DFT results

formula  symmetry  system  method  remark  result  experimental value
YLuTa2O8  C2, no. 5  -  DFT (LDA)  -  CBM effective mass 1.31 mₑ  -
CoZn  Pm-3m, no. 221  -  MACE-MPA-0 (machine-learned potential)  -  formation energy from the elements 0.0 eV per atom  -
MgCu2SiS2TeSe  P1, no. 1  -  r2SCAN+D3(BJ)  doubtful: it includes the strain energy of another functional's geometry  formation energy from the elements -0.7 eV per atom  -
Mn2FeOsSi8  I4/mmm, no. 139  -  RPA@PBEsol  doubtful: it includes the strain energy of another functional's geometry  energy relative to the composition-weighted average of MnFeSi4 and MnOsSi4 in their P4/mmm forms 7.548 meV atom⁻¹  -
Cd2InBi  P4/mmm, no. 123  -  DFT-r2SCAN  -  unit-cell edge length a 4.868 angstrom; c-axis lattice parameter 4.396 angstrom; crystal density 8.744 g/cc; mean distance to the closest neighbouring atom 3.280 angstrom; average nearest-neighbor distance around Cd (CN = 12) 3.334 angstrom  -
Sr2NiGe  R3m  -  SevenNet-0 (machine-learned potential)  -  formation energy from the elements -0.4 eV per atom  -
Cs2PdCl6  Fm-3m, no. 225  -  AM05  -  cell volume per atom 29 Å3/atom  -
Rb2PbCd2Te4  C2/m, no. 12  -  HLE17  doubtful  CBM effective mass 0.47 mₑ  -
Sr4SnTe5  I4/mmm  -  r2SCAN+SOC  -  CBM effective mass 0.14 mₑ  -
HgGaCl4  P-1  -  DFT (LDA)  -  calculated band gap Eg 2.5 eV  -
InGaAlSbP4  Pm, no. 6  -  PET-OMat-S (machine-learned potential)  -  cell volume per atom 24 Å3/atom  -
V2Mn3Al  Cmmm  +1.6% uniaxial strain along [100], other dimensions held  r2SCAN+rVV10  doubtful  magnetic moment 0.7 Bohr magnetons per atom  -
Rb2Li2ThO4  C2/m, no. 12  biaxial ε∥ = +2.25%, (010) plane  HSE06+BSE  -  refractive index at 589 nm including excitonic effects 1.911  -
RbVSe2  I-4m2, no. 119  -  DFT-PBEsol  -  crystal density 4.462 g/cc; mean distance to the closest neighbouring atom 2.676 angstrom; unit-cell edge length a 4.000 angstrom; c-axis lattice parameter 13.69 angstrom; average distance from the V site to its 4 nearest neighbors 2.392 angstrom  -
TiAuZn4  P6/mmm, no. 191  -  DFT (LDA)  -  cell volume per atom 14 Å3/atom  -
ordered SrSe0.8Te0.2  I4/m, no. 87  -  PET-OMat-S+D3(BJ) (machine-learned potential)  -  formation energy from the elements -2.0 eV per atom  -
Rh4PtAl5  P4/mmm, no. 123  -  DFT-HSE06  -  calculated band gap Eg 0.0 eV  -
SrGeF6  Fm-3m  -  SCAN+rVV10  -  formation energy from the elements -3.3 eV per atom  -
Cs3Na3P2  R-3m  -  DFT-PBEsol  -  c13 9.14 GPa; c33 26.67 GPa; c44 6.19 GPa; Poisson's ratio (Voigt–Reuss–Hill average) 0.342; aggregate compressional wave velocity VP 2.509 km s⁻¹; polycrystalline transverse sound velocity 1.228 km s⁻¹  -
ordered CdS0.5Se0.5  P-4m2, no. 115  biaxial ε∥ = +4.5%, (110) plane  DFT-HSE06  -  calculated lowest direct band-gap energy E_dir 1.496 eV  -
rutile SnO2  P42/mnm  -2% uniaxial strain along [001]  MACE-MPA-0 (machine-learned potential)  -  elastic strain energy 4.248 meV atom⁻¹; uniaxial normal stress (compression negative) -5.469 GPa  -
Zr3CN2  P-3m1, no. 164  with the lattice vectors of Ti3CN2  DFT-PBEsol  -  electrical resistivity at 300 K 6 uOhm cm  -
stannite Cu2CdGeSe4  I-42m  -3.6% biaxial strain in the (001) plane  DFT-r2SCAN  -  unit-cell edge length a 5.566 angstrom; c-axis lattice parameter 11.61 angstrom; crystal density 5.798 g/cc; mean distance to the closest neighbouring atom 2.420 angstrom; smallest first-neighbour distance of selenium 2.390 angstrom; maximum first-shell bond length around selenium 2.621 angstrom  unstrained Cu2CdGeSe4 (stannite, I-42m): density = 5.707 g/cm³ (300 K, X-ray); unstrained Cu2CdGeSe4 (α, stannite type, I-42m): a = 5.748, c = 11.053 Å
AgZnVS2O2  C2, no. 5  -  DFT-r2SCAN  -  cell volume per atom 19 Å3/atom  -
WMoCSi  Pmm2, no. 25  -  MS0  -  density of states within about 0.2 eV of the Fermi energy 0.451 states/eV per atom; mean Fermi velocity ⟨vF⟩ 4.006 10⁵ m/s  -
TaMoN2  P321  -  PET-OMAD-S (machine-learned potential)  -  minimum optical phonon frequency ω_min at the Γ point (imaginary modes negative) 116.3 1/cm  -
La2GaSi3  Pmm2, no. 25  -  PET-OMAD-S (machine-learned potential)  -  formation energy from the elements -0.7 eV per atom  -
GaAl2BN4  I-42m, no. 121  -  rMS-RPBEl  -  hole effective mass (harmonic mean over directions) 0.588 mₑ  -
KGaSiS4  I-4, no. 82  -  vdW-DF2  -  c13 17.26 GPa; c33 33.31 GPa; c44 14.70 GPa; Poisson's ratio (Voigt–Reuss–Hill average) 0.259; aggregate compressional wave velocity VP 4.382 km s⁻¹; polycrystalline transverse sound velocity 2.500 km s⁻¹  -
In2PbBr6  R3, no. 146  -  rVV10  -  bulk modulus K 12 GPa  -
B6P5N  P-62m, no. 189  -  r2SCAN+rVV10  -  CBM effective mass 0.21 mₑ  -
ordered Cs0.4Li0.6I  C2/m, no. 12  under an applied pressure of 6 GPa  DFT-PBEsol  -  unit-cell edge length a 15.53 angstrom; lattice parameter b 4.226 angstrom; c-axis lattice parameter 9.697 angstrom; crystal density 5.282 g/cc; mean distance to the closest neighbouring atom 2.770 angstrom; smallest first-neighbour distance of lithium 2.554 angstrom  Cs0.4Li0.6I (C2/m): a = 16.668, b = 4.721, c = 10.987 Å (on the paper's own axes)